First-principles data

formula, symmetry, case, observed, theory, result
rhombohedral Ga7P3As4, R3, "bismuth-for-arsenic substitution (site 2 of 2), 1 of 8 replaced", -, DFT (LDA), calculated maximum bandgap in the neighbourhood of the Fermi energy 0.631 eV; calculated energy gap between occupied and unoccupied states 0.631 eV
rhombohedral Hf2CSb, R-3m, "(11-20) surface plane, 6.8 Å slab", -, DFT (r2SCAN), density of states within about 0.2 eV of the Fermi energy 0.454 states/eV per atom
triclinic ordered Si1.25Ge1.75N4, P1, "neutral nitrogen vacancy (site 14 of 16), relative to the pure elements, supercell of 28 atoms", -, DFT (PBEsol), ΔEf 3.6 eV
Mg2HfGeO6, R3, -, -, DFT (PBEsol), atomic volume 11 A^3/atom
InGaBSb3, Imm2, "(100) surface, 6.2 Å film", -, DFT (PBEsol), work function 4.6 eV
ε-GaSe, -, -, "band gap = 2.1 eV (layered bulk, photoluminescence)", optB88-vdW, calculated maximum bandgap in the neighbourhood of the Fermi energy 0.829 eV; calculated energy gap between occupied and unoccupied states 0.829 eV
cubic perovskite BaNbO3, Pm-3m, "Mo substituting for Nb, 1 in 8", -, vdW-DF, density of states within about 0.4 eV of the Fermi energy 0.263 states/eV per atom; maximum local spin moment 1.235 μB
orthorhombic Cd2Zn3S2Se3, Imm2, -, -, DFT (PBEsol), CBM effective mass 0.10 m_e